Computed values

| formula | space group | case | experiment | functional | remark | result |
|---|---|---|---|---|---|---|
| HfPd6Ge6 | P6/mmm, No. 191 | - | - | MS0 | doubtful: it includes the strain energy of another functional's geometry | energy of formation -0.44 eV/atom |
| CoAu3Ni3 | Imm2 | - | - | DFT-PBEsol | - | net moment 0.44 μB/atom |
| BeHg3Te4 | P-4m2, No. 115 | - | - | MS2 | doubtful: it includes the strain energy of another functional's geometry | energy of formation -0.21 eV/atom |
| NbPt | P2/m, No. 10 | +3.38% shear strain between [001] and [010] | - | DFT-PBEsol | - | density of states within about 0.2 eV of the Fermi level 0.564 states/eV per atom; energy relative to the unstrained cell 5.601 meV/atom; shear stress 3.325 GPa |
| palmierite-type Ba3Nb2O8 | R-3m | +0.5% biaxial strain in the (0001) plane | - | DFT-PBEsol | - | mean electron mass 0.43 m_e |
| BaIrO2 | Cmcm, No. 63 | +1% biaxial strain in the (010) plane | - | HSE12s | - | calculated band gap 0.00 eV |
| Li2O | P42/mnm | - | - | DFT-PBEsol | - | elastic constant C13 38.24 GPa; elastic constant C33 187.2 GPa; elastic constant C44 56.30 GPa; Poisson's ratio (Hill average) 0.312 |
| Au2CuBi | Fm-3m, No. 225 | - | - | PBEsol+D3 | - | density of states within about 0.2 eV of the Fermi level 0.497 states/eV per atom; mean Fermi velocity 8.269 10⁵ m/s |
| H2CdF4 | C2/m, No. 12 | - | - | SCAN0 | - | calculated smallest direct gap 7.760 eV |
| Zr2Ir2Cu | C2/c | - | - | SOGGA11 | - | density of states within about 0.2 eV of the Fermi level 0.843 states/eV per atom |
| Hf2Ni3Cu3 | R32, No. 155 | - | - | DFT-r2SCAN | - | density 11.25 g/cm³; mean distance to the nearest neighbour 2.461 Å; lattice constant a 7.034 Å; lattice constant c 7.477 Å; mean distance from the Hf site to its 12 nearest neighbours 2.684 Å |
| CuMoO4-III | - | - | - | DFT-PBEsol | - | density of states within about 0.4 eV of the Fermi level 0.332 states/eV per atom; largest spin moment on one atom 0.000 μB |
| LaPtGe2 | Cmcm, No. 63 | +1.2% uniaxial strain along [010] | - | SevenNet-l3i5 (machine-learned potential) | - | volume 21.6 Å³/atom |
| Gd2S3-type Sc2O3 | - | - | Sc2O3 (Ia-3): band gap = 6.0 eV (approximate) | DFT-PBEsol | - | calculated band gap 2.27 eV |
| L10 VRh | - | +1.12% shear strain between [110] and [001] | - | DFT (LDA) | - | calculated band gap 0.00 eV |
| Zr2PbB | R-3m | - | - | MACE-MPA-0 (machine-learned potential) | - | energy of formation -0.48 eV/atom |
| Li3VO4 | P2/c, No. 13 | on the lattice of Li3NbO4 | - | DFT-r2SCAN | - | hole mass (harmonic mean over directions) 1.657 m_e |
| Y2RuZnC | P4/mmm | -2% biaxial strain in the (100) plane | - | PET-OMat-S (machine-learned potential) | - | volume 18.5 Å³/atom |
| InSb | Cmcm, No. 63 | at 2 GPa | InSb (F-43m) at ambient pressure: volume = 33.98 Å³/atom (diffraction) | DFT-PBEsol | - | volume 25.8 Å³/atom |
| MnCl3 | R-3, No. 148 | - | - | rev-vdW-DF2 | - | volume 22.4 Å³/atom |
| Zn2Ge2As3P | C2 | - | - | MACE-MPA-0 (machine-learned potential) | - | volume 22.6 Å³/atom |
| BeMg2SSe2 | Imm2, No. 44 | - | - | DFT-PBEsol | - | bulk modulus 60 GPa |
| CsRbNaYCl6 | F-43m, No. 216 | -0.8% biaxial strain in the (001) plane | - | DFT-PBEsol | - | volume 29.5 Å³/atom |
| Ti2Co7 | Fmmm, No. 69 | - | - | SevenNet-l3i5 (machine-learned potential) | - | volume 12.0 Å³/atom |
| SiN | Pnnm, No. 58 | - | - | DFT-HSE06 | - | volume 12.4 Å³/atom |
| ordered ReS0.5Se0.5Te | R3m, No. 160 | - | - | r²SCAN+D3(BJ) | - | energy of formation -0.01 eV/atom |
| BeMnO2 | I-42d, No. 122 | - | - | PET-OMat-S (machine-learned potential) | not the ground state | shear modulus (Hill average) 49.98 GPa; Young's modulus (Hill average) 134.8 GPa; elastic constant C11 229.4 GPa; elastic constant C12 122.3 GPa; elastic constant C13 133.4 GPa; elastic constant C33 145.0 GPa |
| InS | Pnnm, No. 58 | +0.5% uniaxial strain along [001] | - | DFT-PBEsol | doubtful: it relaxed to a cell whose proportions differ from the given one's by over 8% | hole mass (harmonic mean over directions) 0.310 m_e; energy relative to the unstrained cell 0.090 meV/atom; uniaxial stress, positive in tension 0.307 GPa |
| BaAu2HfSe4 | I222 | - | - | DFT (LDA) | - | hole mass (harmonic mean over directions) 0.473 m_e |
| Cr | Pm-3n | - | - | PBEsol+DMFT | - | largest lasting moment of a d shell in the paramagnet 0.149 μB; largest instantaneous moment of a d shell 1.978 μB; mass enhancement of the quasiparticles 1.252 |
| ordered Hg0.25Zn0.75Se0.5Te0.5 | R3m, No. 160 | - | - | Stillinger-Weber (force field) | - | volume 26.6 Å³/atom |
| Ru9Co | P-6m2 | - | - | DFT-PBEsol | - | volume 13.1 Å³/atom |